Ge3As2Te6 in R-3m / optB86b-vdW / computed band gap: 0.24 eV
CsLiZrSe3 in Cmcm / HSE06 / computed band gap: 1.64 eV
HfVInC in P-6m2 / r2SCAN / computed band gap: 0.00 eV
Li3CuSi in P-6m2 / r²SCAN+rVV10 / computed band gap: 0.00 eV
Ca2MgGaN3 in Cm / r2SCAN / computed band gap: 1.29 eV
ThNI (thorium nitride iodide) in P4/nmm / HSE06+D3 / computed band gap: 3.54 eV
SmBiB2O6 in P-1 / HSE06 (remark: 4f levels left out) / computed band gap: 5.04 eV
(HF)(ClF) in Cmc21 / HSE06 / computed band gap: 4.70 eV
scheelite-type barium molybdate in I4_1/a / HSE06 / computed band gap: 5.59 eV; vs lab value: optical gap 4.47 eV (scheelite, powder, ball-milled 30 min at 850 rpm, crystallite size 27 nm, UV-Vis absorption)
MgTa2O6 in P42/mnm / HSE06 / computed band gap: 4.44 eV; vs lab value: band gap 4.28 eV (absorption edge in optical transmission)
BaSi2B2O8 in P-3 / HSE06 / computed band gap: 7.14 eV
K3Na2ThP3 in C2/m / HSE06 / computed band gap: 1.97 eV
GaS in R-3m / GW (G0W0 from r²SCAN) / computed band gap: 2.78 eV; vs lab value: GaS (3-layer polytype, R-3m): band gap 2.55 eV (film, room-temperature photoluminescence)
BaAuTeCl in P4/nmm / HSE06 / computed band gap: 0.51 eV
RuMo2Se4 in P-1 / HSE06 / computed band gap: 0.92 eV; vs lab value: RuMo2Se4 (Chevrel phase, R-3): band gap 1.3 eV
Sr3Ta2O8 in Pm / HSE06 / computed band gap: 4.97 eV
Li2WO4 (lithium tungstate) in P2/c / HSE06 / computed band gap: 4.87 eV; vs lab value: Li2WO4 (R-3): optical gap 3.5 eV (indirect-transition Tauc fit, Kubelka-Munk Tauc plot)
CuGaSi2As4 in I-4 / HSE06 with spin-orbit coupling / computed band gap: 1.09 eV
Ca10V6O25 in P-6 / HSE06 / computed band gap: 3.77 eV
KAg3O2 in Fd-3m / HSE06 / computed band gap: 1.28 eV
LuBi3O6 in R3 / HSE06 / computed band gap: 3.29 eV
CsPO2S in P21/c / HSE06 / computed band gap: 5.62 eV
Li2TcN3 in Cmc2_1 / HSE06 / computed band gap: 2.45 eV
SrZnOS in P63mc / DD-r²SCANH with spin-orbit coupling / computed band gap: 4.68 eV
BiSeI in P21/m / HSE06 / computed band gap: 1.84 eV; vs lab value: BiSeI (Pnma): optical gap 1.3 eV (light polarised E parallel to c)
CuGe2P2 in I-4 / PBEsol / computed band gap: 0.00 eV
SrPb(CO3)2 in R3m / HSE06 / computed band gap: 4.95 eV
CaGe2As2S2 in P-3m1 / HSE06 / computed band gap: 1.32 eV
NaBH4 in P42/nmc / r²SCAN+rVV10 / computed band gap: 6.74 eV
AgScO2 in P6_3/mmc / G0W0 with spin-orbit coupling / computed band gap: 3.70 eV; vs lab value: AgScO2 (R-3m): optical gap 3.8 eV (powder, diffuse reflectance)
MgTlSb in P-62m / r2SCAN / computed band gap: 0.00 eV
NaVO2(OH)2 in C2 / r2SCAN / computed band gap: 3.93 eV